According to r2SCAN, monoclinic AlSiO3(OH) (P2_1/c) has a mean Al Bader volume of 3.2 Å³, a mean H Bader volume of 1.2 Å³, a mean Si Bader volume of 2.6 Å³ and a mean O Bader volume of 11.7 Å³.
At the r2SCAN level, tetragonal Ca2AgAu4Ga3 (P-4m2) shows a cell volume per atom of 21 Å3/atom.
According to r2SCAN, tetragonal ScZr4 (I4/m) has a reflectivity (450 nm) of 51 %, a reflectivity (550 nm) of 53 %, a reflectivity (633 nm) of 57 % and a reflectivity (650 nm) of 58 %.
At the r2SCAN level, La2CoZnN (P4/mmm) shows a lanthanum 5d density of states at the Fermi energy per eV per lanthanum atom of 0.56, a lanthanum 4f density of states at the Fermi energy per eV per lanthanum atom of 0.090, a cobalt 3d density of states at the Fermi energy per eV per cobalt atom of 0.56, a zinc 3d density of states at the Fermi energy per eV per zinc atom of 0.011 and a nitrogen 2p density of states at the Fermi energy per eV per nitrogen atom of 0.060.
According to HSE06, monoclinic C2H6Zn (P2_1/c) has a computed Eg^dir of 5.64 eV and a bandgap calculated with spin–orbit coupling (SOC) of 5.46 eV.
At the r2SCAN+U shifted to the HSE06 gap level, orthorhombic MnVF5 (Immm) shows a refractive index in the long-wavelength limit of 1.50, an optical permittivity ε_opt of 2.26, an index of refraction at 589 nm of 1.52, an optical birefringence (λ → ∞) of 0.046, a birefringence at a wavelength of 589 nm of 0.051 and an Abbe number (νd) of 54.
At the r2SCAN level, hexagonal Ca2IrZn3 (P6_3/mmc) shows a Fermi-level DOS including spin-orbit effects of 0.57 per eV per atom and an E_coh (SOC) of 2.93 eV per atom.
According to HSE06, cubic Bi4Si3O12 (I-43d) has a computed band gap Eg of 5.3 eV. In experiments on it, the optical gap is 4.35 eV (single crystal, transmission cut-off wavelength).
According to r2SCAN+rVV10, orthorhombic La3AsTe6 (Cmc2_1) has an E above hull of 156 meV/atom, a cohesive energy of 4.40 eV per atom, a mass per unit volume of 5.78 g/cc and a formation energy with SOC of -1.316 eV per atom.
According to r2SCAN+rVV10 shifted to the HSE06 gap, Cs2AmCl6 (I4/mmm) has a computed E_onset − Eg of 0.20 eV, a direct absorption onset at α = 10 μm⁻¹ of 1.92 eV, an absorption coefficient at 589 nm from direct transitions of 9.7 per μm and a limiting efficiency of a 0.5-micrometre-thick solar cell based on the direct absorption spectrum of 19.0 %.
According to r2SCAN, orthorhombic Sc6NbAl5 (Immm) has a cell volume per atom of 20 Å3/atom.
At the r2SCAN level, rhombohedral La2Co (R-3m) shows a Co quadrupolar coupling constant CQ (absolute value) of 11.5 MHz and a highest zero-field quadrupole resonance frequency of the Co nuclei of 2.46 MHz.